Calculated properties

| crystal | symmetry | case | method | remark | result | measured |
|---|---|---|---|---|---|---|
| barium calcium vanadium oxide BaCa₂V₂O₈ | P-3 | - | r2SCAN+U | - | atomic volume 19 Å³ per atom | - |
| magnesium cadmium selenide MgCd₂Se₃ | Cmc2₁ | - | G₀W₀@r2SCAN (with r2SCAN's spin-orbit coupling added) | - | calculated G0W0+SOC direct band gap 2.56 eV; calculated energy difference between the lowest direct and fundamental quasiparticle gaps (G₀W₀ including spin–orbit coupling) 0.00 eV | - |
| zirconium copper oxide Zr₄CuO₂ | Cmcm | - | r²SCAN | - | ΔEf -1.7 eV/atom | - |
| strontium vanadium oxide SrV₄O₁₀ | P-1 | - | HSE | - | calculated smallest direct gap 2.01 eV; calculated SOC-corrected band gap 2.01 eV | - |
| gadolinium aluminum silicide GdAl₂Si₂ | P-3m1 | - | r²SCAN | the magnetic order is undecided | net spin moment 1.4 Bohr magnetons per atom | - |
| zinc selenide ZnSe | - | (1 1 0) surface plane | band alignment in G0W0 (on r2SCAN's bands) | - | G0W0 ionization potential of the most stable surface 6.86 eV; electron affinity from one-shot GW 4.04 eV | ionisation energy = 6.82 eV ((110) face), electron affinity = 4.12 eV ((110) face, photoemission ionisation energy minus band gap) |
| Cu₂MgSiTe₄ | I-42m | - | HSE | - | calculated smallest direct gap 1.65 eV; calculated SOC-corrected band gap 1.35 eV | - |
| scandium tantalum oxide ScTa₃O₉ | P2₁/m | - | r2SCAN+rVV10 | - | atomic volume 12 Å³ per atom | - |